Calculated properties

| crystal | symmetry | system | method | remark | computed Eg [eV] | experiment |
|---|---|---|---|---|---|---|
| SnGeTe2 | #8 | - | optB86b-vdW | - | 0.2 | - |
| chalcopyrite CuAlSe2 | I-42d | (110) surface, 10.0 Å film | r²SCAN0 | - | 3.1 | bulk CuAlSe2 (chalcopyrite, I-42d): band gap 2.71 eV |
| clausthalite (PbSe) | - | - | hybrid DFT (HSE06) | - | 0.9 | band gap 0.27 eV (approximate) |
| Cs4Pb4Br11Cl | #6 | - | DFT-LDA | - | 2.7 | - |
| Hf3ZrSSe7 | #8 | - | GLLB-SC | - | 0.9 | - |
| CoCuGa3 | #156 | (11-20)-oriented surface, 8.2 Å film | DFT (PBE) | - | 0.0 | - |
| Ga3Al2Sb5 | Imm2 | (100) surface, 4.3 Å film | DFT (r2SCAN) | - | 1.4 | Al0.4Ga0.6Sb (alloy, F-43m): band gap 1.16 eV (300 K, cast ingot, p-type 8.6e17 to 2.8e18 cm-3, optical) |
| GaAlO3 | #161 | - | DFT (PBEsol) | - | 3.9 | GaAlO3 (alloy, R-3c): band gap 6.45 eV (film, XPS energy-loss onset) |
| CdZnSSe | #160 | (11-20)-oriented surface, 8.1 Å film | PBE+D3(BJ) | - | 1.8 | Cd0.5Zn0.5S0.5Se0.5 (wurtzite, P63mc): band gap 2.45 eV (film, 300 K, optical transmission) |
| hexagonal Mn3Ga | - | (0001)-oriented surface, 4.2 Å film | DFT (PBE) | doubtful | 0.0 | bulk Mn3Ga (tetragonal DO22, I4/mmm): band gap 0 eV (a metal, no gap) |
| chalcopyrite NaPN2 | #122 | (1 1 0)-oriented surface, 10.5 Å film | HSE06+D3(BJ)-ATM | - | 4.4 | - |
| MgHf2O5 | #63 | - | HSE06@PBE | - | 6.4 | - |
| Al3InN4 | #221 | - | r²SCAN+D3(BJ) | - | 2.8 | - |
| cubic CdS | #216 | - | PBE0 | - | 2.8 | band gap 2.42 eV (sphalerite, 298 K) |
| Ge2Si3 | #12 | - | HSE06@PBE | - | 1.0 | - |
| wurtzite ZnS | - | (11-20)-oriented surface, 3.8 Å film | hybrid DFT (HSE06) | - | 4.3 | bulk ZnS (2H, P63mc): band gap 3.91 eV (2 K, gap at Gamma) |